First-principles data

Task: estimate the PET-OMat-S (machine-learned potential) result for cubic Cu4NH in P-43m (biaxial ε_∥ = +2.4%, (001) plane) (remark: without LO-TO splitting).
Answer: top optical phonon 1223 cm⁻¹

Q: What does GGA-PBE give for PbSb2O6 in P-31m (remark: without LO-TO splitting)?
A: The top optical phonon is 621 cm⁻¹.

Q: What does MACE-MPA-0 (machine-learned potential) give for rhombohedral H2TaNbO6 in R3 (remark: without LO-TO splitting)?
A: The top optical phonon is 1251 cm⁻¹.

Q: What does revPBE give for In2O in Pn-3m (remark: without LO-TO splitting)?
A: The top optical phonon is 229 cm⁻¹.

Task: estimate the GGA-PBEsol result for B1 AlN (uniaxial [111] strain of -1%) (remark: without LO-TO splitting).
Answer: top optical phonon 476 cm⁻¹
Experiment gives AlN (F-43m) a highest zone-centre phonon of 646 cm⁻¹ (film, infrared spectroscopic ellipsometry).

Task: estimate the MACE-MPA-0 (machine-learned potential) result for trigonal TaMo3N4 in P-3m1 (remark: without LO-TO splitting).
Answer: top optical phonon 589 cm⁻¹

Q: What does PET-MAD-S 1.6 (machine-learned potential) give for monoclinic HfSn2N4 in Pm (remark: without LO-TO splitting)?
A: The top optical phonon is 828 cm⁻¹.

Task: estimate the PET-MAD-S 1.6 (machine-learned potential) result for hexagonal Ba3S2Se in P-6m2 (remark: without LO-TO splitting).
Answer: top optical phonon 242 cm⁻¹

Q: What does MACE-MPA-0 (machine-learned potential) give for orthorhombic TaNbN2 in Pmm2 (remark: without LO-TO splitting)?
A: The top optical phonon is 582 cm⁻¹.

Task: estimate the vdW-DF2 result for GaN (+1.5% biaxial strain parallel to (0001), zero out-of-plane strain) (remark: without LO-TO splitting).
Answer: top optical phonon 601 cm⁻¹
Experimentally, unstrained GaN (P63mc) has a highest zone-centre phonon of 692 cm⁻¹ (300 K, inelastic x-ray scattering).

Q: What does r²SCAN give for Hf2SnGeO8 in Immm (remark: without LO-TO splitting)?
A: The top optical phonon is 802 cm⁻¹.

Q: What does LDA give for omega-phase Ti (biaxial ε_∥ = +3%, (10-10) plane) (remark: without LO-TO splitting)?
A: The top optical phonon is 210 cm⁻¹.